HSE06 predicts that Cu3AgCl4 [I-42m] (+1.6% biaxial strain in the (001) plane, other dimensions held) has a theoretical band gap of 2.16 eV.

AM05 predicts that La2O3 [R-3c] has an energy per atom referenced to the P-3m1 structure of 62.96 meV/atom.

PBEsol predicts that TaCsOBr4 [C2, no. 5] has a mean high-frequency relative permittivity of 4.134 and a polarization-averaged long-wavelength refractive index of 2.033.

r2SCAN predicts that Ni2RhTa [I-4m2, no. 119] has a density of states within about 0.2 eV of the Fermi energy of 0.719 states/eV per atom, a mean Fermi velocity ⟨vF⟩ of 2.989 10⁵ m/s, a direction-averaged Drude plasma frequency of 4.221 eV, an in-plane Drude plasma frequency of 4.226 eV, a c-axis unscreened plasma energy of 4.208 eV and a ρ × λ (directional average) of 11.36 10⁻¹⁶ Ω m².

PBEsol predicts that AlB2-type ZrB2 [P6/mmm, no. 191] (+4.5% shear deformation between [11-20] and [1-100]) has a density of states within about 0.2 eV of the Fermi energy of 0.101 states/eV per atom, an elastic strain energy of 17.22 meV/atom and a stress in shear of 12.08 GPa.

r2SCAN predicts that BiLaCaTe [R3m, no. 160] has a volume of 35.2 Å³/atom.

PBEsol predicts that RuTaAs [F-43m, no. 216] has a C44 of 83.37 GPa, a Hill-averaged Poisson ratio of 0.348, an isotropic aggregate VP of 5.150 km/s, a polycrystalline shear wave velocity of 2.487 km/s and a θD from elastic constants of 322.4 K.

PBEsol gives beta-Mo2HfO8 [C2/c, no. 15] (+2% biaxial strain parallel to (001), zero out-of-plane strain) a lowest optical phonon frequency at Γ (imaginary shown as negative) of 69.01 cm-1, a mean high-frequency relative permittivity of 4.758 and a polarization-averaged long-wavelength refractive index of 2.181.

HSE06 gives ZrMg3 [P-6m2, no. 187] a formation enthalpy of 0.04 eV/atom.

r²SCAN+rVV10 gives MoS2 [P-6m2] a volumetric mass density of 4.482 g cm⁻³, a mean nearest-neighbour distance of 2.403 Å, an a-axis lattice constant of 3.171 Å, a cell length c of 6.810 Å and an average of the 3 shortest interatomic distances from the S site of 2.403 Å. As measured, MoS2 (hexagonal, molybdenite, P63/mmc) has a density of 5.06 g/cm³ (288 K).

HSE06+D3(BJ) predicts that ZrHf2S2Se2Te2 [C2/m, no. 12] has a density of states within about 0.4 eV of the Fermi energy of 0.121 states/eV per atom and a ΔH_mix relative to Hf3S2Se2Te2 (C2/m) and Zr3S2Se2Te2 (C2/m) of -7.891 meV/atom.

r²SCAN+D3(BJ) predicts that HfGe2N4 [I-42d, no. 122] has a volume of 11.5 Å³/atom.

HSE06 predicts that ordered InP0.5Sb0.5 [C2/m, no. 12] (remark: doubtful: it includes the strain energy of another functional's geometry) has a formation enthalpy of 0.00 eV/atom.

r2SCAN predicts that WZrTa2C3 [R3m, no. 160] has a volume of 12.5 Å³/atom.

PBEsol gives CrRb3O3F3 [R3, no. 146] a C33 of 42.89 GPa, a C44 of 13.85 GPa, a Hill-averaged Poisson ratio of 0.345, an isotropic aggregate VP of 3.506 km/s, a polycrystalline shear wave velocity of 1.706 km/s and a θD from elastic constants of 219.2 K.

MS0 gives SnGe2O6 [Ima2, no. 46] (remark: doubtful: it includes the strain energy of another functional's geometry) a formation enthalpy of -1.65 eV/atom.

vdW-DF-cx gives RuNbTaN3 [Amm2, no. 38] a density of states within about 0.2 eV of the Fermi energy of 0.358 states/eV per atom.

HSE06 gives TaNiCuSi2 [I-4m2] a K0 of 201 GPa.

PBEsol gives In3CsBr4 [Cmmm, no. 65] (fixed TlIn3Br4 cell) (remark: without LO-TO splitting) a highest optical phonon frequency at Γ of 113 cm-1.

HSE06 gives InCdCuS3 [Cm, no. 8] (remark: doubtful: it includes the strain energy of another functional's geometry) a formation enthalpy of -0.65 eV/atom.

RPA@r²SCAN gives CaY2SnO6 [R3] a formation enthalpy of -3.19 eV/atom.

HSE06 gives Ga3AlPBi3 [Amm2, no. 38] a formation enthalpy of -0.06 eV/atom.

PET-OMAD-S+D3(BJ) (machine-learned potential) gives ZnCN2 [I-42d] (-1% uniaxial strain along [110]) a volume of 12.6 Å³/atom. Measurements on unstrained ZnCN2 (I-42d) find a volume of 13.16 Å³/atom (293 K, diffraction).

r2SCAN gives Zn2HgTe3 [P3m1, no. 156] (+2.4% shear deformation between [1-100] and [11-20]) a lowest optical phonon frequency at Γ (imaginary shown as negative) of 23.98 cm-1.